[r²SCAN+rVV10] Rb3AgSnO5 in P-1: volume = 20 Å³ per atom
[DFT (r2SCAN)] radium bismuth oxide Ra3Bi2O7 in I4/mmm: net magnetic moment = 0.0 μB per atom
[hybrid DFT (HSE06)] O3-CoNaO2: calculated band gap = 4.1 eV
[r²SCANh] cubic O3SrTi in Pm-3m: calculated band gap = 3.1 eV [expt.: band gap 3.25 eV (perovskite, ellipsometry)]
[r²SCAN+rVV10] CrP2O7 in C2: formation energy = -2.3 eV per atom
[DFT (r2SCAN)] NOTa in Pmn2_1: formation energy = -2.1 eV per atom
[r²SCAN+U] CoGeLi2O4 in Pc: net magnetic moment = 0.0 μB per atom
[DD-r²SCANH with spin-orbit coupling] lanthanum lutetium chloride La2LuCl9 in P6_3: calculated band gap = 8.0 eV
[DFT (r2SCAN)] cooperite (PtS): density = 10.10 g/cm³, cohesive energy = 4.86 eV/atom [expt.: density 10.254 g/cm³ (cooperite, 298 K, X-ray diffraction), cohesive energy 4.83 eV per atom]
[DFT (r2SCAN)] K2O5SiZr in P4/nmm: net magnetic moment = 0.0 μB per atom
[RPBE] beryllium aluminum oxide BeAl2O4 in Fd-3m, compare: structure: volume in RPBE = 8.56 Å³ per atom, formation energy in RPBE = -2.687 eV per atom [expt.: BeAl2O4 (Pnma): volume 8.12 Å³/atom (298 K, diffraction), formation enthalpy -3.376 eV/atom (298 K)]
[DFT (r2SCAN)] sodium vanadium tungsten oxide NaVWO6 in P3: volume = 12 Å³ per atom